First-principles data

## monoclinic ordered Hf0.5Zr0.5N (space group C2/m, no. 12)
PBEsol results
density of electronic states g(E) within roughly 0.2 eV on either side of the Fermi level: 0.301 states/eV per atom

## L12 Fe3Pt (space group Pm-3m)
PBE results
density of electronic states g(E) within roughly 0.2 eV on either side of the Fermi level: 1.121 states/eV per atom
mean Fermi velocity ⟨vF⟩: 3.091 10⁵ m/s
spin polarization P close to the Fermi level: -60.82 %
largest atomic spin magnetic moment: 2.719 μB
measured: ordered moment = 2.7 μB (Cu3Au type, for Fe, 4.2 K, atomically ordered)

## alpha-mercuric sulfide, sulfur-site nitrogen, 1-in-12 replacement
PBE+D3(BJ) results
substitution energy E_sub: 3.66 eV

## matlockite-type SrFCl, chlorine-site selenium, 1-in-8 replacement
HSE06@PBE results
theoretical largest energy gap near the Fermi level: 4.144 eV
theoretical HOMO-LUMO gap: 1.548 eV
net spin magnetic moment per cell: 1 μB
largest atomic spin magnetic moment: 0.345 μB

## tetragonal CuBiOTe (space group P4/nmm, no. 129), (100)-oriented surface, t_film = 8.0 Å
PBE results
ionisation energy: 3.73 eV

## hexagonal TiMoSe4 (space group P-6m2, no. 187), molybdenum-site vanadium, 1-in-4 replacement
GFN1-xTB (tight binding) results
remark: doubtful: it relaxed to a cell whose proportions differ from the given one's by over 8%
density of electronic states g(E) within roughly 0.4 eV on either side of the Fermi level: 0.803 states/eV per atom

## cubic AgPb (space group Pm-3m, no. 221), (110)-oriented surface, t_film = 15.5 Å
PBE results
E_surf: 0.40 J/m²

## MnP-type platinum monosilicide
PET-OMat-S (machine-learned potential) results
volume: 15.3 Å³/atom
measured: volume = 14.79 Å³/atom (diffraction)